Calculated properties

## Al5PAs2Sb2 [Cm]
PBE+D3(BJ) results
orientationally averaged effective hole mass (harmonic average): 0.337 m_e

## TlAlTi<sub>2</sub>S<sub>6</sub> [Pmm2, #25]
PBE results
remark: doubtful: it relaxed to a cell whose proportions differ from the given one's by over 8%
average electron effective mass: 1.19 m_e

## Al4As3Sb [R3m], +2.4% biaxial strain in the (10-10) plane
PBE results
theoretical energy band gap: 0.48 eV

## MoB<sub>2</sub> [P6/mmm, #191], same cell size and shape as VB<sub>2</sub>
r²SCAN results
electronic DOS in a window of about ±0.2 eV centered on the Fermi energy: 0.383 states/eV per atom
mean Fermi speed: 7.744 10⁵ m/s
Hill shear modulus: 239.9 GPa
aggregate Young's modulus Y (VRH): 620.6 GPa
C11: 816.1 GPa
C12: 298.9 GPa
experiment: unstrained MoB2 (phase not stated): Young's modulus 569 GPa

## SnGe<sub>2</sub>Te<sub>3</sub> [Cm, #8], -3% (100) biaxial strain
HSE06@PBE results
theoretical lowest direct band-gap energy E<sub>dir</sub>: 0.497 eV

## InAlPSb [R3m, #160], -1.2% (0001) biaxial strain
PBEsol results
strain energy: 2.671 meV atom⁻¹
mean in-plane stress (negative in compression): -1.270 GPa

## Ti<sub>2</sub>Se<sub>3</sub>S<sub>3</sub>, two-dimensional structure, same cell size and shape as Hf<sub>2</sub>Se<sub>3</sub>S<sub>3</sub>
PBE results
remark: doubtful
ionisation energy: 5.37 eV

## MgCuSn [F-43m]
LDA results
formation energy per atom: -0.22 eV/atom

## LiGaSe2 [Ibam]
PBEsol results
theoretical lowest direct band-gap energy E<sub>dir</sub>: 2.137 eV
experiment: LiGaSe2 (Pna21): band gap 3.34 eV (single crystal, 298 K)

## IrCoAl<sub>2</sub> [P4/mmm, #123]
SevenNet-l3i5 (machine-learned potential) results
volume per atom: 12.5 A^3/atom

## Zr<sub>3</sub>Cu [Pm-3m, #221], uniaxial strain ε = -1% along [111]
PBEsol results
electronic DOS in a window of about ±0.2 eV centered on the Fermi energy: 1.201 states/eV per atom
mean Fermi speed: 3.023 10⁵ m/s
strain energy: 0.505 meV atom⁻¹
uniaxial stress (+ tensile, − compressive): -0.851 GPa

## Ba<sub>2</sub>ZnS<sub>3</sub> [P-6, #174]
SevenNet-0 (machine-learned potential) results
K<sub>0</sub>: 25 GPa

## GeZr<sub>2</sub>O<sub>6</sub> [C2, #5]
PBEsol results
theoretical energy band gap: 4.46 eV

## Ga2Al3BN6 [P3m1]
PBE results
average electron effective mass: 0.29 m_e

## B4 MgO, +3.6% shear, axes [1-100] and [0001]
PBE results
remark: without LO-TO splitting
highest phonon wavenumber at q = 0 (without LO–TO splitting): 523 cm⁻¹
experiment: unstrained MgO (rocksalt, Fm-3m): highest zone-centre phonon 401 cm⁻¹ (powder, IR absorption)

## GaP [P-6m2, #187]
PBE+SOC results
electronic DOS in a window of about ±0.2 eV centered on the Fermi energy: 0.426 states/eV per atom
mean Fermi speed: 10.24 10⁵ m/s
total energy per atom referenced to the zinc-blende (B3) structure: 523.6 meV atom⁻¹

## cubic BaPbO<sub>3</sub> [Pm-3m, #221]
AM05 results
remark: doubtful
electronic DOS in a window of about ±0.2 eV centered on the Fermi energy: 0.164 states/eV per atom

## TiPtS<sub>2</sub>Se<sub>2</sub> [P3m1, #156]
PBE results
theoretical energy band gap: 0.00 eV

## V<sub>2</sub>AgO<sub>4</sub> [I4<sub>1</sub>/amd, #141], in the ferromagnetic phase
r²SCAN results
electronic DOS in a window of about ±0.4 eV centered on the Fermi energy: 0.514 states/eV per atom
spin polarisation of the electronic states near the Fermi level: 99.98 %
largest local magnetic moment (spin contribution): 1.540 μB

## Cd<sub>3</sub>Se<sub>2</sub>Te [P3m1, #156], +1.2% shear, axes [1-100] and [11-20]
PET-MAD-S 1.6 (machine-learned potential) results
strain energy: 0.182 meV atom⁻¹
τ: 0.184 GPa

## MgSiN<sub>2</sub> [R3m, #160]
PET-MAD-S 1.6 (machine-learned potential) results
lowest optical-branch frequency at the BZ center (negative for an imaginary mode): 226.3 cm⁻¹

## Cd<sub>4</sub>Zn<sub>2</sub>S<sub>3</sub>Se<sub>3</sub> [P3m1, #156]
Stillinger-Weber (force field) results
K<sub>0</sub>: 65 GPa

## ThSbSe [P4/nmm, #129]
SevenNet-0 (machine-learned potential) results
volume per atom: 26.9 A^3/atom

## KLiH2O2 [Amm2]
WC results
theoretical energy band gap: 3.02 eV